Within DFT-PBEsol, F6MnW (space group R-3) is found to have a density of electronic states g(E) within roughly 0.2 eV on either side of the Fermi level of 0.837 states/eV per atom, a spin polarization P close to the Fermi level of -100 %, an arithmetic mean of the Voigt and Reuss shear moduli of 10.79 GPa, a Young's modulus E in the Hill approximation of 22.10 GPa, an elastic constant C11 of 20.81 GPa and an elastic constant C12 of -10.01 GPa. AlCu6Mg (space group P-6m2) was studied in DFT-HSE06 (remark: doubtful: it includes the strain energy of another functional's geometry), where its formation energy equals -0.12 eV per atom. Within DFT-r2SCAN, CuMgRuSc (space group F-43m) is found to have a density of electronic states g(E) within roughly 0.2 eV on either side of the Fermi level of 0.294 states/eV per atom, a ⟨v_F⟩ of 4.479 10⁵ m/s, an intraband plasma frequency ω_p (isotropic average) of 3.210 eV and an orientation-averaged ρλ product of 25.95 10⁻¹⁶ Ω m². AgGaGeSe4 (space group I-4) was studied in SG4, where its conduction-band effective mass equals 0.14 m_0. Within DFT-r2SCAN, PdSn3Y2 (space group Cm) is found to have a mean atomic volume of 24.2 Å³ per atom. Cd2Cs2S4Sr (space group C2/m) (keeping the Cs2SrZn2S4 lattice) was studied in DFT-PBEsol, where its lowest optical phonon frequency at Γ (imaginary shown as negative) equals 50.24 1/cm, its mean clamped-ion dielectric constant equals 4.933 and its n_avg (long-wavelength limit, mean over directions) equals 2.221. N4NbRuV2 (space group P3m1) was studied in PET-MAD-S 1.6 (machine-learned potential) (remark: without LO-TO splitting), where its highest optical phonon frequency at Γ equals 653 1/cm. CuRuScZr (space group F-43m) (keeping the ScZrRuIr lattice) was studied in revTPSS (remark: doubtful), where its ⟨v_F⟩ equals 4.118 10⁵ m/s. Ba3La (space group Fm-3m) was studied in DFT-r2SCAN, where its mean atomic volume equals 55.2 Å³ per atom. Within GFN1-xTB (tight binding), 4H-Ag (space group P63/mmc) (+1% biaxial strain in the (0001) plane) is found to have a lowest optical phonon frequency at Γ (imaginary shown as negative) of 49.70 1/cm. Within optB88-vdW, Bi2Mg2Sr (space group Fmmm) is found to have a mean atomic volume of 31.3 Å³ per atom. Within DFT-r2SCAN, CdIn2O4 (cadmium indium oxide) (space group P-42m) is found to have a lowest optical phonon frequency at Γ (imaginary shown as negative) of 73.12 1/cm. CaSe4Zn3 (space group Pm) was studied in DFT-r2SCAN, where its lowest optical phonon frequency at Γ (imaginary shown as negative) equals 32.80 1/cm, its mean clamped-ion dielectric constant equals 5.724 and its n_avg (long-wavelength limit, mean over directions) equals 2.393. Within r2SCAN+D3(BJ)-ATM, Ca8N4Se (space group F-43m) is found to have a conduction-band effective mass of 1.26 m_0. Within DFT-PBEsol, As4Au2Ba3Zn2 (space group P-3m1) (+3% [1-100] uniaxial strain, lateral dimensions fixed) (remark: without LO-TO splitting) is found to have a highest optical phonon frequency at Γ of 195 1/cm. Cu3Ga2O6Y (space group C2/m) was studied in DFT-PBEsol (remark: doubtful: it relaxed to a cell whose proportions differ from the given one's by over 8%), where its mean atomic volume equals 12.2 Å³ per atom. ordered InSbS1.5Se1.5 (space group R3m) (biaxially strained by +1% in the (0001) plane) was studied in PET-OMat-S+D3(BJ) (machine-learned potential) (remark: without LO-TO splitting), where its highest optical phonon frequency at Γ equals 260 1/cm. Within MS-B86bl, NbTa2W5 (space group Pmm2) is found to have a formation energy of 0.08 eV per atom. ordered In0.2Ga0.2Al0.6As (space group R3m) was studied in DFT (LDA), where its formation energy equals -0.39 eV per atom. Within DFT-PBEsol, ZnTe (zinc telluride) (space group P3m1) (remark: without LO-TO splitting) is found to have a highest optical phonon frequency at Γ of 203 1/cm. As measured, ZnTe (zinc blende, F-43m) has a highest zone-centre phonon of 177 cm⁻¹ (single crystal, 300 K, off-resonance Raman). Ir3Mg (space group Imm2) was studied in DFT (LDA), where its mean atomic volume equals 14.0 Å³ per atom. Within DFT-HSE06, Cu2S4SiSr (space group I-42m) (biaxially strained by +1.2% in the (001) plane) (remark: without LO-TO splitting) is found to have a highest optical phonon frequency at Γ of 527 1/cm. SrBi5 (space group C2/m) was studied in DFT-PBEsol, where its density of electronic states g(E) within roughly 0.4 eV on either side of the Fermi level equals 0.520 states/eV per atom and its maximum zone-centre phonon frequency ω_max of the modelled cell equals 126.9 1/cm. BaCa2O6Se (space group R-3) (biaxially strained by +1% in the (0001) plane) was studied in DFT-HSE06, where its computed minimum direct band gap equals 4.870 eV, its strain energy equals 2.102 meV/atom and its average of the two in-plane principal stresses (tension taken as positive) equals 2.334 GPa. Sc2O3 (scandium(III) oxide) (space group P63/mmc) was studied in DFT-r2SCAN, where its mean atomic volume equals 12.2 Å³ per atom. In experiments on Sc2O3 (Ia-3), the volume is 11.96 Å³/atom (diffraction). Within PBEsol on HSE06 bands+SOC, MgGeN2 (magnesium germanium nitride) (space group I-42d) is found to have a directionally averaged electron mobility at 300 K of 781.3 cm² V⁻¹ s⁻¹, a 300 K electron mobility parallel to the basal plane of 782.0 cm² V⁻¹ s⁻¹, a μ_e along c at 300 K of 779.9 cm² V⁻¹ s⁻¹, an electron mobility μ_n (avg. in strained plane, T = 300 K) of 781.0 cm² V⁻¹ s⁻¹, an out-of-plane electron mobility at 300 K under in-plane strain of 782.0 cm² V⁻¹ s⁻¹ and a hole mobility μ_h at 300 K (averaged over directions) of 55.70 cm² V⁻¹ s⁻¹. Within DFT-HSE06, Ba2F2Fe2OSe2 (space group I4/mmm) is found to have a formation energy of -2.38 eV per atom. Within DFT-r2SCAN, NaLa2RbTe4 (space group P2/m) (remark: without LO-TO splitting) is found to have a highest optical phonon frequency at Γ of 151 1/cm. MoZr5 (space group C2/m) (biaxially strained by +1.2% in the (001) plane) was studied in DFT-r2SCAN, where its unit cell dimension a equals 11.23 Å, its b-axis length equals 3.454 Å, its unit-cell parameter c equals 7.299 Å, its mass density equals 6.912 g/cm3, its average nearest-neighbor distance equals 2.894 Å and its shortest Zr–neighbor distance in the first coordination shell equals 2.814 Å. K2Ba2BiSb (space group P-4m2) (-2.25% biaxial strain in the (100) plane) was studied in r2SCAN+D3(BJ)-ATM (remark: without LO-TO splitting), where its highest optical phonon frequency at Γ equals 134 1/cm. Within DFT-PBEsol, CdPbAs2 (space group P-4m2) (remark: metallic, and in good metals electrons carry most of the heat; the lattice part leaves out scattering by electrons, so may be too high) is found to have a lowest optical phonon frequency at Γ (imaginary shown as negative) of 32.58 1/cm, a mean phonon thermal conductivity κ_ph at a temperature of 300 K of 6.918 W/m-K, a phonon thermal conductivity perpendicular to the c-axis at 300 K of 7.152 W/m-K, a lattice thermal conductivity κ_L along c at 300 K of 6.450 W/m-K and a directionally averaged lattice thermal conductivity at 300 K without isotope scattering of 6.993 W/m-K. Within optB88-vdW, Lu3N4Ta (space group Cmmm) is found to have a mean atomic volume of 12.5 Å³ per atom.